trigonal Hf3ZrBi2As2 (P3m1) by r2SCAN -> volume 22.6 A^3/atom
hexagonal Hf5PdSn3 (P63/mcm) by r2SCAN -> volume 20.8 A^3/atom
triclinic NiTa2F12 (P-1) by r²SCAN+U+rVV10 -> volume 12.9 A^3/atom
triclinic C2H14Mn2N2O10P2 (P1) by r²SCAN+U+rVV10 -> volume 8.5 A^3/atom [expt.: volume 8.48 Å³/atom (294 K, diffraction)]
tetragonal Ti2Pt9Cu (P4/mmm) by r2SCAN -> volume 14.8 A^3/atom
NaBa3RhO6 (R-3c) by r2SCAN -> volume 15.9 A^3/atom
orthorhombic CaB5O7F3 (Cmc21) by r2SCAN -> volume 10.3 A^3/atom
tetragonal Sr2ZnO2Br2 (I4/mmm) by r²SCAN+rVV10 -> volume 19.5 A^3/atom